optB88-vdW gives W2N in P-31m (-2% biaxial strain in the (0001) plane) a volume of 12.5 Å³/atom. GFN1-xTB (tight binding) predicts that ordered AlP0.75As0.25 in R3m has a volume of 21.5 Å³/atom. MACE-MPA-0 (machine-learned potential) predicts that ordered Sn0.4Si0.1Ge0.5 in R3m has an E_f of 0.08 eV atom⁻¹. r2SCAN+D3(BJ) predicts that KScTi2O6 in Amm2 (remark: doubtful: it includes the strain energy of another functional's geometry) has an E_f of -3.21 eV atom⁻¹. LAK predicts that Y2AsPSe8 in I-4m2 has a volume of 29.5 Å³/atom. GFN1-xTB (tight binding) gives RuCo3Si8 in C2/m a modulus of rigidity (Hill average) of 32.69 GPa, a polycrystalline Young's modulus (Hill) of 91.88 GPa, a Poisson's ratio ν_H in the Hill approximation of 0.405, a polycrystalline longitudinal sound velocity of 6.515 km/s, a v_t (polycrystal) of 2.599 km/s and an elastic-constant Debye temperature T_D of 360.6 K. GGA-PBEsol gives NaCl-type AgI a volume of 27.0 Å³/atom. Measurements on AgI (P6mm) find a volume of 34.45 Å³/atom (diffraction). LDA gives HfTiV2O8 in Imm2 an average DOS within approximately ±0.4 eV of the Fermi level of 0.369 states/eV per atom, a spin polarization P close to the Fermi level of 68.14 % and a largest local spin magnetic moment μ_spin of 0.746 μ_B. r²SCAN predicts that ordered HfVGe0.5Si0.5 in P4mm has a volume of 16.1 Å³/atom. r2SCAN+D3(BJ) gives ordered Hf0.5Ti0.5S2 in P-3m1 (remark: without LO-TO splitting) a highest-frequency Γ mode without LO–TO splitting of 368 cm-1. MACE-MPA-0 (machine-learned potential) predicts that CdSnN2 in R3m has an incompressibility of 122 GPa. optB88-vdW gives Al7As4Sb3 in R3m (+0.5% biaxial strain in the (0001) plane) a calculated E_gap of 0.47 eV. Measurements on Al7As4Sb3 (alloy, F-43m) find a band gap of 1.64 eV (film, photocurrent spectrum).